First-principles data

Calculations on Ga8TeSe7 [P3m1] with optB88-vdW yield a calculated band gap of 0.45 eV.
Calculations on Ta2PSbS2 [Cm] (applied [010]–[100] shear of +2.25%) with MS2 yield a calculated band gap of 0.00 eV.
Calculations on the Ir-Cu-Al compound IrCuAl2 [P4/mmm] with PET-OMat-S (machine-learned potential) yield a shear modulus (Hill average) of 64.23 GPa, a Young's modulus (Hill average) of 169.9 GPa, an elastic constant C11 of 237.2 GPa, an elastic constant C12 of 110.5 GPa, an elastic constant C13 of 142.8 GPa and an elastic constant C33 of 174.6 GPa.
Calculations on Nb2Mo2Ge3Si5 [Amm2] with r2SCAN yield a density of states within about 0.4 eV of the Fermi level of 0.284 states/eV per atom.
With EAM (force field), we obtain for the Pt-Pd-Fe compound PtPdFe2 [C2/m] a bulk modulus of 189 GPa.
With rigid-ion Morse (force field), we obtain for Ba2SnTiO6 [P4/mmm] (+3% biaxial strain in the (001) plane) a lowest optical phonon at the zone centre (negative if imaginary) of 94.28 cm⁻¹.
With revPBE, we obtain for CsSnClI2 [Pmmm] a calculated band gap of 1.87 eV.
With PW91, we obtain for cubic SrTiO3 [Pm-3m] a calculated smallest direct gap of 2.232 eV. Experimentally, it has a smallest direct gap of 3.85 eV (spectroscopic ellipsometry at room temperature).
Calculations on ordered PdSi0.25Ge0.75 [P21/m] (at 9 gigapascals) with PBEsol yield a volume of 14.7 Å³/atom.
With RPBE, we obtain for cubic perovskite YAlO3 [Pm-3m] (remark: doubtful: it includes the strain energy of another functional's geometry) a formation energy of -2.97 eV/atom. Experimentally, YAlO3 (perovskite, Pnma) has a formation enthalpy of -1813.4 kJ/mol (298 K).
With GLLB-SC, we obtain for InAl5Sb6 (indium aluminum antimonide) [P31m] a calculated band gap of 1.54 eV.
With PBE+D3(BJ), we obtain for TiWS3Se [P3m1] (+1.5% (0001) biaxial strain, out-of-plane dimension fixed) a calculated band gap of 0.00 eV.
Calculations on ordered Ge0.25Si0.75O2 [C2/m] (-1.6% isotropic strain within the (001) plane) with PBEsol (remark: without LO-TO splitting) yield a highest zone-center phonon frequency of 913 cm-1.
Calculations on Nb2Ti2CN3 [Cmmm] (uniaxial strain ε = -1.5% along [001]) with PBEsol yield a calculated band gap of 0.00 eV.
With PBEsol, we obtain for a 2D sheet of ordered GaSe0.5S0.5 a calculated band gap of 2.32 eV.
Calculations on Cu2InGaO4 (copper indium gallium oxide) [C2/m] (at 7.5 gigapascals) with r2SCAN (remark: doubtful) yield a hole mass (harmonic mean over directions) of 2.804 m_e.
With SevenNet-l3i5 (machine-learned potential), we obtain for Cd2HgZnTe4 (cadmium mercury zinc telluride) [P3m1] (20% unlike-species pairs, P3m1 ordering) a volume of 34.9 Å³/atom.
With PBEsol, we obtain for a 2D sheet of CaI2 (calcium iodide) (remark: without LO-TO splitting) a highest zone-center phonon frequency of 224 cm-1.
Calculations on LaYTa2O8 (lanthanum yttrium tantalum oxide) [P2] (+2% (010) biaxial strain, out-of-plane dimension fixed) with PBEsol yield a mean distance to the nearest neighbour of 2.011 Å, a shortest distance from Ta to its first shell of neighbours of 1.883 Å and a longest distance from Ta to its first shell of neighbours of 2.217 Å.
With PBE, we obtain for the Ir-Sn compound IrSn2 [Fm-3m] (at 1 gigapascals) a lowest optical phonon at the zone centre (negative if imaginary) of 143.9 cm⁻¹.
With r2SCAN, we obtain for Na4FeO3 (sodium iron oxide) [Cc] (uniaxial strain ε = -1% along [001]) a mean electron effective mass of 0.48 m_e.
Calculations on Fe4P (iron phosphide) [P-43m] with PBE yield a volume of 13.8 Å³/atom.
Calculations on FeNiAs8 [C2/c] with PBE yield a formation energy of -0.10 eV/atom.
With vdW-DF-C09, we obtain for 2H-SnS2 [P-3m1] a shear modulus (Hill average) of 26.23 GPa, a Young's modulus (Hill average) of 64.94 GPa, an elastic constant C11 of 129.1 GPa, an elastic constant C12 of 34.28 GPa and an elastic constant C13 of 19.81 GPa.